Simulation summary

Formula	Symmetry	Case	Theory	ΔE<sub>f</sub> [eV atom⁻¹]	experiment
Fe<sub>2</sub>O<sub>2</sub>F	C2/c, no. 15	-	r2SCAN	-1.83	-
CaFe2Ge2	C2/m	-	PBE	-0.32	-
K<sub>9</sub>Pb	P6<sub>3</sub>/m, no. 176	-	r2SCAN	0.00	-
ErNiB2	Pnma	-	PBE	-0.51	-
CsPbBiF<sub>6</sub>	P3m1, no. 156	-	PBE0	-2.52	-
Cs<sub>2</sub>PtP<sub>2</sub>	C2/m, no. 12	-	r2SCAN	-0.54	-
Sc<sub>2</sub>FeCo<sub>3</sub>	R-3m, no. 166	-	r2SCAN	-0.28	-
Li4Ba3As4	Immm	-	PBE	-0.95	-
body-centered cubic V	-	spin polarization neglected	r2SCAN	0.00	-
ZrS3	P21/m	-	r2SCAN	-1.42	formation enthalpy = -619.8 kJ/mol (powder, assessed value from Chemical Thermodynamics of Zirconium)
CsCu<sub>3</sub>Cd<sub>2</sub>S<sub>4</sub>	I-4m2, no. 119	-	HSE06	-0.60	-
LaAl<sub>2</sub>Ge<sub>2</sub>	P-3m1, no. 164	-	r2SCAN+rVV10	-0.55	-